Simulation summary

cubic Cu3Sb (Fm-3m) by r2SCAN => crystal density 8.819 g/cc, ⟨d_NN⟩ 2.673 Å, unit-cell parameter a 6.173 Å, average of the 8 shortest interatomic distances from the Cu site 2.673 Å [measured: a = 6 Å (cubic, CaF2-related)]
orthorhombic Ru3OsAl8 (Immm) by PBEsol => crystal density 7.160 g/cc, ⟨d_NN⟩ 2.584 Å, unit-cell parameter a 4.428 Å, b 8.388 Å, cell parameter along the c axis 8.856 Å, average distance between Os and its 14 nearest neighbours 2.783 Å
tetragonal InBSb2 (P-4m2) by PBEsol => crystal density 6.032 g/cc, ⟨d_NN⟩ 2.465 Å, unit-cell parameter a 4.057 Å, cell parameter along the c axis 6.173 Å, average of the 4 shortest interatomic distances from the B site 2.368 Å
β-CoAl, uniaxial [110] strain of +1.5% by PBEsol => crystal density 6.290 g/cc, ⟨d_NN⟩ 2.439 Å, shortest center-to-vertex distance in the Co coordination polyhedron 2.439 Å, longest Co–X distance (X = first-shell neighbor) 2.465 Å, average lateral strain -0.310 % [measured: unstrained CoAl (B2, Pm-3m): density = 6.14 g/cm³ (from lattice parameters)]
rhombohedral Ni3Se2 by PBEsol => crystal density 7.632 g/cc, ⟨d_NN⟩ 2.339 Å, unit-cell parameter a 5.944 Å, cell parameter along the c axis 7.126 Å, average of the 6 shortest interatomic distances from the Se site 2.353 Å [measured: density = 7.2 g/cm³ (rhombohedral, pycnometer), a = 6.028, c = 7.249 Å (single crystal, single-crystal X-ray diffraction)]
RbNaBr2 (P4/mmm) by PBEsol => crystal density 3.243 g/cc, ⟨d_NN⟩ 3.248 Å, average distance between Na and its 6 nearest neighbours 3.250 Å, average distance between Rb and its 6 nearest neighbours 3.250 Å
A15 Nb3Sn (Pm-3n) by r2SCAN => crystal density 8.841 g/cc, ⟨d_NN⟩ 2.731 Å, unit-cell parameter a 5.305 Å, average of the 12 shortest interatomic distances from the Sn site 2.966 Å [measured: density = 8.91 g/cm³ (x-ray lattice parameters), a = 5.293 Å (A15, 298 K)]
BNO4 (I-4) by PBEsol => crystal density 3.056 g/cc, ⟨d_NN⟩ 1.395 Å, unit-cell parameter a 4.008 Å, cell parameter along the c axis 6.008 Å, average of the 4 shortest interatomic distances from the N site 1.378 Å
ScAlN2 (P3m1) by PBEsol => crystal density 3.392 g/cc, ⟨d_NN⟩ 1.940 Å, unit-cell parameter a 3.328 Å, cell parameter along the c axis 5.102 Å, average of the 4 shortest interatomic distances from the Al site 1.955 Å
C15 CaIr2 by PBEsol => crystal density 13.45 g/cc, ⟨d_NN⟩ 2.799 Å, unit-cell parameter a 7.486 Å, average of the 16 shortest interatomic distances from the Ca site 3.138 Å [measured: a = 7.545 Å (C15)]
PdMg (P4/mmm) by PBEsol => crystal density 7.002 g/cc, ⟨d_NN⟩ 2.730 Å, unit-cell parameter a 3.015 Å, cell parameter along the c axis 3.411 Å, average of the 12 shortest interatomic distances from the Mg site 2.825 Å [measured: a = 3.03 Å (CuAu I type (L1_0), primitive tetragonal cell)]
periclase (MgO) by PBEsol => crystal density 3.588 g/cc, ⟨d_NN⟩ 2.105 Å, unit-cell parameter a 4.210 Å, average of the 6 shortest interatomic distances from the Mg site 2.105 Å [measured: density = 3.56 g/cm³ (periclase, synthetic), a = 4.2 Å (periclase, fully sintered)]